| formula | space group | method | computed band gap E_g [eV] | lab value |
|---|---|---|---|---|
| trigonal strontium niobium oxide Sr₅Nb₄O₁₅ | P3̄c1 | HSE06 | 4.47 | band gap 4.04 eV (powder, diffuse reflectance onset) |
| cubic indium gallium phosphide In₃GaP₄ | P4̄3m | HSE06 | 1.64 | In0.75Ga0.25P (P63mc): band gap 1.6 eV (nanostructure, 10 K, photoluminescence assigned to band-to-band emission) |
| hexagonal sodium lithium sulfide Na₃LiS₄ | P6̄m2 | HSE06 | 2.22 | - |
| trigonal rubidium silver vanadium chloride Rb₂AgVCl₆ | P3̄m1 | HSE06 | 2.78 | - |
| monoclinic calcium tungsten oxide CaW₃O₉ | P2₁/m | HSE06 | 0.00 | - |
| hexagonal Ba1 C1 F2 O3 Zn1 | P6₃/m | HSE06 | 7.15 | - |
| monoclinic As3 Be2 P1 Si2 | C2 | DD-RSH-CAM with spin-orbit coupling | 1.59 | - |
| cubic B6 Ba8 N12 Sr1 | Pm3̄m | r2SCAN | 2.61 | - |
| tetragonal hafnium zirconium carbide HfZr₄C₄ | I4/m | r2SCAN | 0.00 | - |
| cubic iron gallium boride Fe₆Ga₂B | Fm3̄m | r2SCAN | 0.00 | - |
| Fe | I-43m | r2SCAN | 0.00 | Fe (Im-3m): band gap 0 eV (a metal, no gap) |
| rhombohedral B6 Ba2 Mn1 O12 | R3̄ | r2SCAN+U | 4.14 | - |
| trigonal barium calcium phosphide BaCa₂P₂ | P3̄m1 | HSE06 | 2.17 | - |
| In2TeS4 | I4/m | HSE06 | 2.39 | - |
| ThNi2In2 | C2/m | r2SCAN | 0.00 | - |
| hexagonal Y₂FeRh₃ intermetallic | P6₃/mmc | r2SCAN | 0.00 | - |
| high-temperature LaBO₃ | - | HSE06 | 6.24 | - |
| orthorhombic Br2 Ca3 Si1 | Immm | HSE06 | 0.61 | - |
| fluorite-type RaF₂ | - | HSE06 | 7.90 | - |
| tetragonal Al2 C1 Te1 | I4̄2d | HSE06 | 1.38 | - |
| orthorhombic H3 K1 Li2 O3 | Cmcm | r2SCAN+rVV10 | 4.94 | - |
| monoclinic silver tin arsenide AgSn₂As₃ | Cc | HSE06 | 0.00 | - |
| Ca5Al2 | R-3m | r2SCAN | 0.00 | - |
| cubic CaF₂ | - | r2SCAN | 8.03 | band gap 12.2 eV (fluorite, low temperature) |
| trigonal strontium copper sulfide SrCu₂S₂ | P3̄m1 | HSE06 | 2.16 | - |
| monoclinic Ba2 Ca1 O8 P2 | C2/m | HSE06 | 5.55 | - |
| monoclinic F2 O2 Sr2 | C2/m | DD-r2SCANH with spin-orbit coupling | 7.57 | - |
| hexagonal strontium silver arsenide SrAgAs | P6₃/mmc | HSE06 | 0.36 | - |
| Ti2Sn3O10 | Cmm2 | HSE06 | 3.59 | - |
| columbite-type NiV₂O₆ | - | HSE06 | 3.28 | - |
| trigonal strontium calcium magnesium phosphide SrCaMgP₂ | P3m1 | HSE06 | 2.30 | - |
| orthorhombic lead chromium oxide Pb₃CrO₆ | Cmc2₁ | HSE06 | 2.39 | - |